PET-OMat-S+D3(BJ) (machine-learned potential) gives C10H4Br2N4S4 in P21/c (remark: doubtful: it relaxed to a cell whose proportions differ from the given one's by over 8%) a volume per atom of 15.0 Å3/atom. Experiment gives C10H4Br2N4S4 (P21/c) a volume of 15.41 Å³/atom (296 K, diffraction). SevenNet-0 (machine-learned potential) gives AuIrHf in #63 a volume per atom of 18.0 Å3/atom. r2SCAN meta-GGA gives NiMnF₆ in #148 a volume per atom of 11.4 Å3/atom. DFT (PBEsol) predicts that antifluorite Mg2Ge in Fm-3m (-1% biaxial strain in the (111) plane) has a volume per atom of 21.1 Å3/atom. HSE06+D3(BJ) gives C10H8Br2Cl2N2Pd in P-1 (at 1 GPa) a volume per atom of 12.7 Å3/atom. As measured, C10H8Br2Cl2N2Pd (P-1) at ambient pressure has a volume of 14.00 Å³/atom (150 K, diffraction). rigid-ion Morse (force field) predicts that Mg2ZnO3 in I4/mmm (-1% biaxial strain in the (100) plane) has a volume per atom of 9.2 Å3/atom. DFT (PBEsol) predicts that FeYC₂ in #38 has a volume per atom of 11.8 Å3/atom. BEEF-vdW gives WTe₃ in #63 a volume per atom of 27.2 Å3/atom.